{"formula": "CLi₂S₃", "sg": "C2/m, #12", "xc": "SevenNet-0 (machine-learned potential)", "formation energy from the elements [eV per atom]": -0.47}
{"formula": "S₄SnZr", "sg": "P3m1, #156", "xc": "PBE+D3(BJ)", "average volume per atom [A^3/atom]": 22.4}
{"formula": "ordered Sn₀.₂₅Si₀.₇₅O₂", "sg": "Pmm2, #25", "xc": "DFT (PBE)", "incompressibility [GPa]": 232}
{"formula": "CdZn3S2Se2", "sg": "P3m1", "case": "at 6 GPa", "xc": "DFT (PBE)", "remark": "without LO-TO splitting", "highest-frequency Γ mode without LO–TO splitting [cm⁻¹]": 338}
{"formula": "Bi₄SeTe₂", "sg": "R3̄m, #166", "xc": "GFN1-xTB (tight binding)", "C44 [GPa]": 70.22}
{"formula": "epsilon-CoSi", "xc": "DFT-LDA", "polycrystalline shear modulus in the Voigt-Reuss-Hill approximation [GPa]": 135.3, "Young's modulus (Voigt–Reuss–Hill average) [GPa]": 344.5, "C11 [GPa]": 428.4, "C12 [GPa]": 165.7, "C44 [GPa]": 138.0, "ν_H": 0.273, "measured": "C11 = 345.3 GPa (single crystal, 300 K), C12 = 131.3 GPa (single crystal, 300 K), C44 = 115.9 GPa (single crystal, 300 K)"}
{"formula": "ordered Ti₀.₅Zr₀.₅N", "sg": "P4/mmm, #123", "xc": "PET-MAD-S 1.6 (machine-learned potential)", "average volume per atom [A^3/atom]": 11.0}
{"formula": "AlAsAuI", "sg": "R3m, #160", "xc": "DFT (PBE)", "remark": "without LO-TO splitting", "highest-frequency Γ mode without LO–TO splitting [cm⁻¹]": 348}
{"formula": "LiLaGeP2", "sg": "Pmmm", "xc": "DFT (PBEsol)", "formation energy from the elements [eV per atom]": -0.78}
{"formula": "As₂CrFe", "sg": "P3̄m1, #164", "case": "under biaxial strain of +1.5% in the (0001) plane, other dimensions fixed", "xc": "WC", "DOS near E_F (about ±0.2 eV) [states/eV per atom]": 0.694, "average band velocity magnitude at E_F [10⁵ m/s]": 3.199, "spin polarization around the Fermi energy [%]": 46.71, "maximum spin magnetic moment on a single atom [Bohr magnetons]": 2.552}
{"formula": "delta1-MoN", "case": "ε_biax = -1.5% in the (0001) plane", "xc": "DFT (PBE)", "lowest optical phonon frequency at Γ (imaginary shown as negative) [cm⁻¹]": 497.3}
{"formula": "ordered Sn₀.₂₅Ge₀.₅Si₀.₂₅O₂", "sg": "Imm2, #44", "case": "ε_biax = +1.5% in the (100) plane", "xc": "PBE+D3(BJ)", "computed lowest direct bandgap [eV]": 1.490}
{"formula": "SnGe3SeTe3", "sg": "Cm", "case": "-2% biaxial strain in the (001) plane", "xc": "DFT (PBE)", "computed band-gap energy [eV]": 0.00}
{"formula": "NNaS₂", "sg": "Imm2, #44", "xc": "DFT (PBE)", "formation energy from the elements [eV per atom]": 0.03}
{"formula": "Cd₃PSb", "sg": "Pmm2, #25", "case": "ε_biax = +0.5% in the (001) plane", "xc": "PET-OMat-S (machine-learned potential)", "elastic strain energy [meV per atom]": 0.256, "mean in-plane stress (negative in compression) [GPa]": 0.289}
{"formula": "CrSb₂", "sg": "Fdd2, #43", "case": "ε_biax = -1.5% in the (010) plane", "xc": "DFT-LDA", "net spin moment [μ_B/atom]": 0.00, "measured": "unstrained CrSb2 (I4/mcm): saturation moment per atom = 0.4 μB (saturation moment)"}
{"formula": "ordered AlP₀.₇₅As₀.₂₅", "sg": "R3m, #160", "case": "uniaxial strain ∥ [11̄00]: -3%", "xc": "DFT (PBE)", "orientationally averaged effective hole mass (harmonic average) [m0]": 0.335, "elastic strain energy [meV per atom]": 7.361, "uniaxial stress (+ tensile, − compressive) [GPa]": -3.566}
{"formula": "AlIn₅P₆", "sg": "P3m1, #156", "xc": "GFN1-xTB (tight binding)", "C44 [GPa]": 23.61}
{"formula": "MnSb", "sg": "P6₃/mmc, #194", "case": "starting from the wurtzite structure", "xc": "DFT (PBEsol)", "net spin moment [μ_B/atom]": 1.87, "measured": "saturation moment per atom = 1.76 μB (NiAs type)"}
{"formula": "Sc3Ga2AlN6", "sg": "Cm", "case": "+1.6% biaxial strain in the (100) plane", "xc": "PBEsol0", "computed band-gap energy [eV]": 4.04}
{"formula": "rock-salt AgCl", "sg": "Fm3̄m, #225", "xc": "DFT (PBEsol)", "orientationally averaged effective hole mass (harmonic average) [m0]": 0.629}
{"formula": "Si2CO6", "sg": "C2", "case": "-0.5% biaxial strain in the (001) plane", "xc": "PBE0@PBE", "computed band-gap energy [eV]": 9.25}
{"formula": "alpha-PbO2-type O₂Sn", "sg": "Pbcn, #60", "xc": "DFT (PBEsol)", "electron band mass [m0]": 0.17, "measured": "O2Sn (P42/mnm): electron mass = 0.3 m_e (density-of-states)"}
{"formula": "ordered Zr₀.₅Ti₀.₅NCl", "sg": "Pmm2, #25", "xc": "DFT-LDA", "average volume per atom [A^3/atom]": 17.2}